Calculated properties

| formula | symmetry | case | theory | volume [Å^3/atom] | experiment |
|---|---|---|---|---|---|
| CaGa2S4 | Cccm | - | PET-OMat-S (machine-learned potential) | 22.7 | CaGa2S4 (P21/c): volume = 22.55 Å³/atom (270 K, diffraction) |
| InN | - | +0.8% strain applied along the [0001] axis | WC | 15.9 | unstrained InN (P63mc): volume = 15.39 Å³/atom (diffraction) |